Ba3P3O10Cl [Pca21] by r²SCAN0 => lattice constant a 14.212 angstrom, b-axis lattice constant 5.591 angstrom, c 14.133 angstrom; vs experimental value: a = 14.277, b = 5.597, c = 14.159 Å (293 K, diffraction, on the paper's own axes)